Simulation summary

La3Ru2Zn4 in C2/m; r²SCAN; bulk modulus: 65 GPa
Nb12RhPt3 in #47; r²SCAN; bulk modulus: 215 GPa
MnFeCoSi in #216; r²SCAN; bulk modulus: 238 GPa
AlB2-type MgB2 in P6/mmm; r²SCAN; bulk modulus: 153 GPa; vs expt.: bulk modulus 143.9 GPa (ceramic, resonant ultrasound spectroscopy)
ZrTi5N6 in C2/m; r²SCAN; bulk modulus: 284 GPa
Zr6VTe2 in #189; r²SCAN; bulk modulus: 108 GPa
ScMgAuGa in #216; r²SCAN; bulk modulus: 90 GPa
Fe2O2(TeO3) in P21/c; r²SCAN+U; bulk modulus: 102 GPa
ThRhSi3 in #107; r²SCAN; bulk modulus: 140 GPa
scandium digermanide in #63; r²SCAN; bulk modulus: 86 GPa
Sr4Ir in #64; r²SCAN+rVV10; bulk modulus: 17 GPa
TiSnS4 in #10; r²SCAN+rVV10; bulk modulus: 37 GPa
CoNi7Cu4 in #164; r²SCAN; bulk modulus: 197 GPa
Cs2Mg(H2P2O7)2·2H2O in #2; r²SCAN; bulk modulus: 25 GPa
La4TaN5 in #79; r²SCAN; bulk modulus: 123 GPa
Sc5Ru6Sn in #65; r²SCAN; bulk modulus: 161 GPa
MnFeRuAl in #216; r²SCAN; bulk modulus: 154 GPa
Sc3Pd2Ge4 in #12; r²SCAN; bulk modulus: 111 GPa
InAlAs2 in R3m; r²SCAN+rVV10; bulk modulus: 68 GPa
WC-type tantalum arsenide; r²SCAN; bulk modulus: 185 GPa
LaHfPt2Al in #119; r²SCAN; bulk modulus: 126 GPa
magnesium manganite in #9; r²SCAN+U; bulk modulus: 164 GPa; vs expt.: MgMn2O4 (tetragonal spinel, I41/amd): bulk modulus 156 GPa (high-pressure synchrotron powder XRD)
Sc2InAl2 in #65; r²SCAN; bulk modulus: 82 GPa
Mn2Ni5Si in #55; r²SCAN; bulk modulus: 190 GPa